Formula; Space group; System; Functional; Atomic volume [Å^3/atom]; expt.
Ge2Sc2SeTe4; Cm; -; PBEsol; 26.9; -
As2Sb2S3Te3; Cm; -; PBEsol; 26.0; -
ZrNbTi2O8; C222; -; MACE-MPA-0 (machine-learned potential); 13.1; -
TaCrN2; P3m1; NSP calculation; PBEsol; 11.2; -
SnSi5C2Ge4; Pm; -; PET-MAD-S 1.6 (machine-learned potential); 18.2; -
CO2 (carbon dioxide); P3_221; -; r2SCAN; 7.1; CO2 (Pa-3): volume 14.82 Å³/atom (150 K, diffraction)
Fe3Co2Ni3; P-4m2; -; PBEsol; 10.8; -
MoReTe4; R3m; -; rev-vdW-DF2; 25.7; -
Hg6S5Se; C2/m; -; PBE; 22.2; -
SnGeSi6; P-42m; pressurized to 1 GPa; SevenNet-0 (machine-learned potential); 21.8; -
Zn2Al2O5; P6_3/mmc; -; SevenNet-l3i5 (machine-learned potential); 10.6; -
GeIn2S2Te2; R3m; -; rVV10; 27.0; -